{"formula": "cubic V4GaS8", "xc": "r2SCAN meta-GGA", "DOS within ~0.4 eV of EF [states/eV per atom]": 0.275, "spin polarization P close to the Fermi level [%]": -31.01, "maximum local spin moment [Bohr magnetons]": 1.313, "experimental value": "V4GaS8 (R3m): ordered moment 0.3 μB (for V, the larger of two sites' moments, at 1.5 K, by neutron diffraction, on a powder)"}
{"formula": "LaIrSi3", "sg": "I4mm", "xc": "r2SCAN meta-GGA", "DOS within ~0.4 eV of EF [states/eV per atom]": 0.295}
{"formula": "In2AlP3", "sg": "P-3m1", "case": "Ge substituting for Al, 1 in 4", "xc": "DFT (PBEsol)", "cell length a [Å]": 3.759, "unit cell dimension c [Å]": 9.274, "average distance from the impurity site to the 6 nearest atoms [Å]": 2.572, "lattice volume change on a per-atom basis [%]": 0.319}
{"formula": "InGa2Al3As6", "sg": "Pm", "xc": "HSE06@PBE", "computed largest Eg near the Fermi energy [eV]": 1.522, "computed occupied-unoccupied gap [eV]": 1.522}